Task: estimate the DFT-r2SCAN result for Mn2MoN (space group R3m, #160) (-2% (11-20) biaxial strain) (remark: doubtful).
Answer: volume 11.1 Å³/atom

Task: estimate the GFN1-xTB (tight binding) result for Rh8Au (space group I4/mmm) (-3% biaxial strain in the (001) plane).
Answer: volume 14.3 Å³/atom

Task: estimate the rVV10 result for C6H14F2N2O10Sn2 (space group P-1) (at 3 GPa).
Answer: volume 8.8 Å³/atom
Experimentally, C6H14F2N2O10Sn2 (P-1) at ambient pressure has a volume of 9.83 Å³/atom (diffraction).

Q: What does DFT-r2SCAN give for La5OsSe4 (space group I4/m, #87)?
A: The volume is 29.0 Å³/atom.

Q: What does DFT-PBEsol give for In3AsSb2 (space group Cm) (+0.8% uniaxial strain along [010])?
A: The volume is 25.3 Å³/atom.

Q: What does r²SCAN+rVV10 give for SnSiC2 (space group Pmm2, #25)?
A: The volume is 15.1 Å³/atom.

Q: What does GFN1-xTB (tight binding) give for Ga2GeO5 (space group Pnnm) (at 10 GPa)?
A: The volume is 11.8 Å³/atom.

Q: What does r²SCAN+rVV10 give for GaNbF8 (space group Cmmm)?
A: The volume is 12.1 Å³/atom.

Q: What does DFT-r2SCAN give for In6WO12 (space group R-3, #148) (under uniaxial strain of +3.6% in the [0001] direction)?
A: The volume is 12.6 Å³/atom.
Measurements on unstrained In6WO12 (R-3) find a volume of 12.19 Å³/atom (diffraction).

Q: What does DFT-PBEsol give for Mn4VFeGe2N2 (space group I422, #97) (remark: doubtful)?
A: The volume is 10.6 Å³/atom.

Task: estimate the DFT-r2SCAN result for AuPd4In (space group Cmmm).
Answer: volume 16.1 Å³/atom

Q: What does MACE-MPA-0 (machine-learned potential) give for CaCdC2O6 (space group R-3, #148)?
A: The volume is 12.4 Å³/atom.